{"formula": "AlHf4N3", "sg": "P63/mmc, No. 194", "xc": "r2SCAN+rVV10", "shear modulus of elasticity [GPa]": 138, "Young's modulus [GPa]": 339}
{"formula": "Cu4Hg8Ga3NbS16", "sg": "I-4", "xc": "r2SCAN meta-GGA", "net magnetic moment μ [μ_B/atom]": 0.0}
{"formula": "WRu2", "sg": "I41/amd", "case": "(116) surface", "xc": "r2SCAN meta-GGA", "work function φ [eV]": 5.0}
{"formula": "Mg2CdZn2Se5", "sg": "Imm2, No. 44", "xc": "r2SCAN+rVV10", "shear modulus of elasticity [GPa]": 20, "Young's modulus [GPa]": 55}
{"formula": "(0 0 1)-oriented Ti2Ga5 surface", "sg": "P4/mbm, No. 127", "xc": "r2SCAN meta-GGA", "specific surface energy [J/m2]": 1.5}
{"formula": "ordered Ta0.5Nb2.5C2", "sg": "C2/m, No. 12", "case": "dilute P dopant", "xc": "r2SCAN meta-GGA", "ΔH_sol(P on C site) [eV]": 0.23, "heat of solution of phosphorus on the carbon sublattice at the solubility limit [eV]": 2.44, "misfit volume of substitutional phosphorus on the carbon sublattice [Å³]": 9.4}
{"formula": "(1 1 0)-oriented manganese metasilicate surface", "sg": "C2/c, No. 15", "xc": "r2SCAN meta-GGA", "specific surface energy [J/m2]": 0.8}
{"formula": "BaCu", "sg": "R-3m", "xc": "rev-vdW-DF2", "sliding energy barrier [meV/Å²]": 1.12, "barrier height for layer gliding (at the higher-barrier gap where there are two) [meV/Å²]": 1.12}
{"formula": "CrHf7O16", "sg": "P1, No. 1", "xc": "r2SCAN0", "volume [A^3/atom]": 11}
{"formula": "Pb15OsTe24", "sg": "P1, No. 1", "xc": "r2SCAN+rVV10", "bulk modulus K [GPa]": 29}
{"formula": "Ni4Ta2O9", "sg": "Pbcn, No. 60", "xc": "r2SCAN meta-GGA", "shear modulus of elasticity [GPa]": 78, "Young's modulus [GPa]": 206}
{"formula": "tetragonal WSi2", "sg": "I4/mmm", "case": "(110) surface", "xc": "r2SCAN meta-GGA", "remark": "on (110), next to Si and W", "r2SCAN dissociative adsorption energy of CO2 (adjacent fragments) [eV]": -0.46}
{"formula": "monoclinic lithium carbonate", "xc": "HSE06 hybrid DFT", "computed band gap [eV]": 7.2, "measured": "optical gap 7.5 eV (roughly, between 7.1 and 7.6 eV by the onset's assumed shape, at 295 K, by reflection electron energy loss spectroscopy)"}
{"formula": "Mn2Pd3", "sg": "I4/mmm, No. 139", "xc": "r2SCAN meta-GGA", "E_form [eV per atom]": -0.5}
{"formula": "1T-zirconium ditelluride", "sg": "P-3m1, No. 164", "case": "scheme: MBD-FI, parts: layers", "xc": "HSE06+TS (on r2SCAN+D4's structures)", "HSE06+TS exfoliation energy [meV/Å²]": 28.2}
{"formula": "Sc3SeS2", "sg": "Immm, No. 71", "case": "interstitial fluorine atom", "xc": "r2SCAN meta-GGA", "F binding energy (one added atom) [eV]": 3.18, "relaxation volume Ω_rel of an interstitial fluorine atom [Å³]": 20.6, "change in total magnetic moment of the cell on adding one F atom [μ_B]": 0.00}
{"formula": "LaTaSi3", "sg": "P63/mmc, No. 194", "xc": "r2SCAN meta-GGA", "remark": "−2.91 eV on another face", "S adsorption energy (r2SCAN) [eV]": -1.90}
{"formula": "Ga2As2Te5", "sg": "P-3m1, No. 164", "xc": "rev-vdW-DF2", "net magnetic moment μ [μ_B/atom]": 0.0}
{"formula": "(3 1 -1)-oriented Ti2CuSi2 surface", "sg": "C2/m, No. 12", "xc": "r2SCAN meta-GGA", "work function φ [eV]": 4.4}
{"formula": "NbGe", "sg": "Pnma, No. 62", "xc": "r2SCAN meta-GGA", "net magnetic moment μ [μ_B/atom]": 0.0}
{"formula": "ordered InAs0.25P0.75", "sg": "Amm2, No. 38", "xc": "derived from HSE06, and from the study of doping limits (r2SCAN+rVV10, against HSE06's band edges)", "width of the Fermi-level window between the doping limits [eV]": 2.53}
{"formula": "germanium diselenide", "sg": "Fdd2, No. 43", "xc": "HSE06+D3", "E_form [eV per atom]": -0.3, "measured": "GeSe2 (P21/c): formation enthalpy -102 kJ/mol (by combustion calorimetry in fluorine)"}
{"formula": "Ba7MnTa16O48", "sg": "P-31m, No. 162", "xc": "r2SCANh", "volume [A^3/atom]": 15}
{"formula": "Na3Ga3Te2O12 garnet", "xc": "the study of doping limits (r2SCAN, against HSE06's band edges)", "VBM-referenced Fermi energy at the hole-doping limit [eV]": 1.16}